GGA-PBEsol gives orthorhombic Co5Mn6Ni(0 0 1) (space group Immm, #71) (12.0 Å film) a magnetic moment of 2.0 μB/atom.
r²SCAN gives tetragonal Fe2Mn4PbSi (space group P-4m2, #115) a magnetic moment of 1.9 μB/atom.
vdW-DF-cx predicts that monoclinic In2O7V2(1 1 0) (space group C2/m, #12) (10.3 Å film) has a magnetic moment of 0.0 μB/atom.
HSE predicts that monoclinic Rb2S6Tb3Tl (space group C2/m, #12) has a magnetic moment of 1.5 μB/atom.
r²SCAN gives rhombohedral CrLiSe2(11-20) (space group R-3m, #166) (7.3 Å film) a magnetic moment of 0.8 μB/atom.
HSE predicts that rhombohedral F6RhSr(11-20) (space group R-3m, #166) (7.2 Å film) has a magnetic moment of 0.1 μB/atom.
HSE predicts that monoclinic Al4Co3Cu(1 1 0) (space group P2/m, #10) (4.6 Å film) has a magnetic moment of 0.5 μB/atom.
PBEsol+SOC gives tetragonal InIr2U2(1 0 0) (space group P4/mbm, #127) (3.8 Å film) a magnetic moment of 0.6 μB/atom.
GGA-PBEsol predicts that trigonal CrCsH6MgRb (space group P3m1, #156) has a magnetic moment of 0.2 μB/atom.
HSE predicts that monoclinic Ca2Co3O8 (space group C2/m, #12) has a magnetic moment of 0.2 μB/atom.
rSCAN predicts that tetragonal Cs2F6MgMn (space group P4/mmm, #123) has a magnetic moment of 0.5 μB/atom.
optPBE-vdW gives a (100) film of Pt4Ni5 (about 8 Å thick ({110} on the underlying cubic axes), with Cu for the outermost Ni) a magnetic moment of 0.2 μB/atom.
HSE gives tetragonal CaMnSb2(1 0 1) (space group P4/nmm, #129) (11.9 Å film) (remark: not the ground state) a magnetic moment of 1.1 μB/atom.
GGA-PBEsol gives monoclinic Bi2Br2MgMnS4(1 0 0) (space group C2/m, #12) (12.5 Å film) (remark: not the ground state) a magnetic moment of 0.5 μB/atom.
HISS predicts that rhombohedral AuNiPd2(11-20) (space group R-3m, #166) (9.6 Å film) (remark: doubtful: the cells may be in different spin or electronic states, so their differences needn't come from the stated change) has a magnetic moment of 0.5 μB/atom.
r²SCAN predicts that rhombohedral Ag2Co2Cu(11-20) (space group R3m, #160) (8.0 Å film) has a magnetic moment of 0.8 μB/atom.
mBEEF predicts that cubic IrMnTiZn(1 1 0) (space group F-43m, #216) (8.5 Å film) (remark: doubtful) has a magnetic moment of 0.8 μB/atom.
GGA-PBEsol gives orthorhombic CrIr5(0 1 0) (space group Cmmm, #65) (17.0 Å film) a magnetic moment of 0.1 μB/atom.
r²SCAN gives monoclinic MnSe3Sn4Te2 (space group Cm, #8) a magnetic moment of 0.5 μB/atom.
GGA-PBEsol gives orthorhombic MnTiV2(1 0 0) (space group Immm, #71) (8.8 Å film) a magnetic moment of 0.3 μB/atom.
GGA-PBEsol gives orthorhombic AsCoMg(1 1 0) (space group Pnma, #62) (10.1 Å film) a magnetic moment of 0.1 μB/atom.
r²SCAN gives monoclinic Ni7Pd3(1 1 0) (space group C2/m, #12) (10.4 Å film) a magnetic moment of 0.7 μB/atom.
HSE predicts that tetragonal FePt4(1 0 0) (space group I4/m, #87) (12.2 Å film) has a magnetic moment of 1.0 μB/atom.
Experimentally, CoPd (alloy, Fm-3m) has a saturation moment per atom of 1.165 μB (magnetic induction). HSE gives trigonal CoPd (space group P-3m1, #164) a magnetic moment of 1.2 μB/atom.